CsHf2Br9 in P2/c was studied in r2SCAN+rVV10, where its density equals 5.07 g/cm³, its energy above competing phases equals 0 meV/atom and its cohesive energy equals 3.99 eV/atom.
Within r2SCAN+rVV10, the neutral Te vacancy (V_Te) in hexagonal BiPd2Te2 in #194 (Te-rich limit) is found to have a formation energy of 1.58 eV.
Within r2SCAN+rVV10, Sr3TaO6 in P21/c (remark: the magnetic order is undecided) is found to have a largest atomic moment of 0.23 μB, a magnetisation of 0.08 T and a lead of parallel spins over the best other order of 2 meV per magnetic atom.
Within r2SCAN+rVV10, half-Heusler LiZnN is found to have a volume of 9.5 Å³/atom. Experiment gives LiZnN (F-43m) a volume of 9.67 Å³/atom (diffraction).
Zr6ZnN in P-1 was studied in r2SCAN meta-GGA, where its elongation of the equilibrium shape equals 1.06, its flatness of the equilibrium shape equals 1.05, its share of the equilibrium shape on its main form of face equals 13 %, its mean surface energy of the equilibrium shape equals 1.679 J/m², its formation energy of a 5 nm particle equals -0.257 eV per atom and its sphericity of the equilibrium shape equals 0.95.
The (112) surface of As4S4 in C2/c was studied in r2SCAN+rVV10, where its surface energy equals 0.18 J/m2.
NaSr2O in Cmme was studied in r2SCAN meta-GGA, where its volume equals 38.1 Å³/atom.
the hexagonal PbNbSe2 (0001) surface in #194 was studied in r2SCAN meta-GGA, where its adsorption energy of O by r2SCAN equals 1.088 eV, its adsorption energy of OOH by r2SCAN equals 3.49 eV and its adsorption energy of O less that of OOH by r2SCAN equals -2.40 eV.
The (20-1) surface of CdAl4P4Se in Cm was studied in r2SCAN+rVV10 (remark: may be polar), where its surface energy equals 1.17 J/m2.
Within r2SCAN meta-GGA, hexagonal V64CuAl31C32 in #187 is found to have a density of 4.99 g/cm³, an energy above competing phases of 4 meV/atom, a cohesive energy of 5.72 eV/atom and a states at Fermi level of 0.58 per eV per atom.
CuAl2-type FeGe2 was studied in DFT (PBEsol), where its bulk modulus equals 149 GPa.
Within r2SCAN meta-GGA, the orthorhombic Ce3Bi2S (101) surface in #71 is found to have a work function of 3.32 eV.
Within r2SCAN meta-GGA, tetragonal NbV4Ni4P4 in #87 is found to have an elongation of the equilibrium shape of 1, a flatness of the equilibrium shape of 1.04, a share of the equilibrium shape on its main form of face of 27 %, a mean surface energy of the equilibrium shape of 2.05 J/m², a formation energy of a 5 nm particle of -0.590 eV per atom and a sphericity of the equilibrium shape of 0.95.
CuPS3 in P42/mnm was studied in HSE06 hybrid DFT, where its theoretical least direct gap equals 2.35 eV. As measured, it has a band gap of 2.2 eV (298 K, UV-vis diffuse reflectance).
Within r2SCAN meta-GGA, the orthorhombic LiNi6Ga6 (010) surface in #71 (spin polarization neglected) is found to have a surface energy of 1.37 J/m2.
orthorhombic SrSnS3 in #62 was studied in r2SCAN meta-GGA, where its volume equals 23.0 Å³/atom.
Within the study of a defect (r2SCAN, against HSE06's band edges), Na-site In (In_Na) in tetragonal NaB3 in #127 is found to have a defect's formation energy in mid-gap, under the growth that favours it of 3.01 eV and a defect's formation energy in mid-gap on its cheapest site, under the growth that favours it of 3.01 eV.
Within r2SCAN meta-GGA, triclinic Na2Cu5Si4O14 in #2 is found to have a formation energy of -1.99 eV/atom.
Within r2SCAN meta-GGA, tetragonal Y5Sb4S in #87 is found to have a magnetic moment of 0.00 μB/atom.
tetragonal Mg2TiO4 in #139 was studied in r2SCAN meta-GGA, where its density equals 3.44 g/cm³, its energy above competing phases equals 416 meV/atom and its cohesive energy equals 5.53 eV/atom. In experiments on Mg2TiO4 (Fd-3m), the density is 3.52 g/cm³ (single crystal, synthetic octahedral crystals, specific gravity).
Within r2SCAN+U, tetragonal BaMn2V2O8 in #142 is found to have a bulk modulus of 85 GPa.
Within r2SCAN meta-GGA, the NiAs-type TiAs (10-11) surface is found to have a work function of 3.18 eV.
Within r2SCAN meta-GGA, MnCo5Al2 in I4/mmm is found to have a shear modulus of 114 GPa and a Young's modulus of 285 GPa.
Within RPBE, the (31-2) surface of Fe3Pd8 in C2/m (slab: large) is found to have an adsorption energy of O by RPBE of 0.295 eV.